Calculations on Sn replacing Ga (SnGa) in gallium(III) phosphide (sublattice concentration 1/16) with PBE yield a theoretical widest band gap in the vicinity of the Fermi level of 1.262 eV and a theoretical energy separation between the highest filled and lowest empty states of 0.000 eV. In experiments on undoped GaP (zinc-blende, F-43m), the band gap is 2.3 eV (indirect).
With PW91, we obtain for a neutral C-on-Si antisite (site 2 of 2) in SnSi2C3 in P3m1 (24-atom cell) a theoretical widest band gap in the vicinity of the Fermi level of 0.645 eV and a theoretical energy separation between the highest filled and lowest empty states of 0.645 eV.
With rSCAN, we obtain for a neutral O interstitial in ScInN2 in P3m1 (36-atom cell) a theoretical widest band gap in the vicinity of the Fermi level of 1.802 eV and a theoretical energy separation between the highest filled and lowest empty states of 1.802 eV.
With HSE06@PBE, we obtain for N replacing O (NO) (site 2 of 4) in ordered Ge0.25Si0.75O2 in C2, monoclinic (with 6.25% nitrogen) (remark: doubtful) a theoretical widest band gap in the vicinity of the Fermi level of 3.067 eV.
Calculations on MoSSe in P-3m1 with PBE+D3(BJ) yield a theoretical widest band gap in the vicinity of the Fermi level of 0.556 eV and a theoretical energy separation between the highest filled and lowest empty states of 0.556 eV. In the lab, MoSSe (P3m1) shows an optical gap of 1.68 eV (film, 1 layer, photoluminescence).
With PBEsol, we obtain for potassium molybdate(VI) in P-1, triclinic a theoretical widest band gap in the vicinity of the Fermi level of 4.308 eV and a theoretical energy separation between the highest filled and lowest empty states of 4.308 eV.
Calculations on GaS in R-3m (under +2.4% of biaxial strain in the (0001) plane) with HSE03 yield a theoretical widest band gap in the vicinity of the Fermi level of 1.550 eV and a theoretical energy separation between the highest filled and lowest empty states of 1.550 eV. In experiments on GaS (3-layer polytype, R-3m), the band gap is 2.55 eV (film, room-temperature photoluminescence).
With HSE06@PBE, we obtain for InAlO3 in R3m a theoretical widest band gap in the vicinity of the Fermi level of 3.630 eV and a theoretical energy separation between the highest filled and lowest empty states of 3.630 eV.